## MgCdSnSiO6 [R3], Cu substituting for Mg, 1 in 4
PBEsol results
computed widest band gap in the vicinity of the Fermi level: 1.386 eV
computed gap between the highest occupied and lowest unoccupied levels: 0.000 eV

## ordered GaP0.2As0.8 [#8], Ge substituting for As (site 1 of 4), 1 in every 20 substituted
PBE+D3 results
computed widest band gap in the vicinity of the Fermi level: 0.643 eV
computed gap between the highest occupied and lowest unoccupied levels: 0.000 eV
measured: undoped GaP0.2As0.8 (alloy, F-43m): band gap = 1.65 eV (300 K, direct, electroreflectance)

## Hf3S4Se2, atomically thin sheet
HSE03 results
computed widest band gap in the vicinity of the Fermi level: 1.490 eV
computed gap between the highest occupied and lowest unoccupied levels: 1.490 eV

## CaCN2 [C2/m], neutral C vacancy, under -0.5% of biaxial strain in the (0001) plane, 32-atom cell
HSE06@PBE results
remark: doubtful
computed widest band gap in the vicinity of the Fermi level: 2.421 eV
total spin magnetic moment of the cell: 2 Bohr magnetons

## Ge2As2Te5 [P-3m1]
r2SCAN+rVV10 results
computed widest band gap in the vicinity of the Fermi level: 0.282 eV
computed gap between the highest occupied and lowest unoccupied levels: 0.282 eV

## ordered ZnSi0.5Ge0.5As2 [#82], Fe substituting for Ge, 1 in every 4 substituted
HSE03 results
computed widest band gap in the vicinity of the Fermi level: 0.472 eV
computed gap between the highest occupied and lowest unoccupied levels: 0.000 eV
total spin magnetic moment of the cell: 4 Bohr magnetons
maximum spin magnetic moment on a single atom: 3.539 Bohr magnetons

## 6H-PbI2
HSE06 results
computed widest band gap in the vicinity of the Fermi level: 2.953 eV
computed gap between the highest occupied and lowest unoccupied levels: 2.953 eV
measured: PbI2 (P-3m1): band gap = 2.5 eV (earlier measurements by other methods)

## antifluorite Li2S [#225], Cl substituting for S, 5% Cl doping
revTPSS results
computed widest band gap in the vicinity of the Fermi level: 3.324 eV
computed gap between the highest occupied and lowest unoccupied levels: 0.000 eV

## Cd3Al2SnO8 [Cm]
PBEsol+D3(BJ) results
computed widest band gap in the vicinity of the Fermi level: 0.874 eV
computed gap between the highest occupied and lowest unoccupied levels: 0.874 eV

## Cu2O [Pn-3m], N substituting for O, 25% N
revPBE+D3(BJ) results
computed widest band gap in the vicinity of the Fermi level: 0.856 eV
computed gap between the highest occupied and lowest unoccupied levels: 0.000 eV
measured: undoped Cu2O (cuprite, Pn-3m): band gap = 2.1 eV

## Ga2AlAs3 (gallium aluminum arsenide) [#44], neutral Ga antisite on the Al site, 30-atom supercell
HSE06@PBE results
computed widest band gap in the vicinity of the Fermi level: 1.523 eV
computed gap between the highest occupied and lowest unoccupied levels: 1.523 eV

## ordered Hf0.5Zr0.5O2 [#115]
HSEsol results
computed widest band gap in the vicinity of the Fermi level: 5.892 eV
computed gap between the highest occupied and lowest unoccupied levels: 5.892 eV

## CsCaH3 (cesium calcium hydride) [#166], Y substituting for Ca, at a (111) biaxial strain of -1% (ordered structure's axes), site fraction 1/7
r2SCAN results
computed widest band gap in the vicinity of the Fermi level: 3.220 eV
computed gap between the highest occupied and lowest unoccupied levels: 0.000 eV

## ordered W0.5Mo0.5Te2 [#187], neutral Te vacancy (next to 3 Mo), 24-atom supercell
HSEsol results
computed widest band gap in the vicinity of the Fermi level: 0.515 eV
computed gap between the highest occupied and lowest unoccupied levels: 0.515 eV

## 3R-CuLaO2, neutral Cu self-interstitial, biaxially strained by -1.5% in the (0001) plane (ordered-cell indices), supercell of 28 atoms
r2SCAN results
computed widest band gap in the vicinity of the Fermi level: 1.542 eV
computed gap between the highest occupied and lowest unoccupied levels: 0.221 eV

## Mg2H2O3 [#164]
LDA results
computed widest band gap in the vicinity of the Fermi level: 4.096 eV
computed gap between the highest occupied and lowest unoccupied levels: 4.096 eV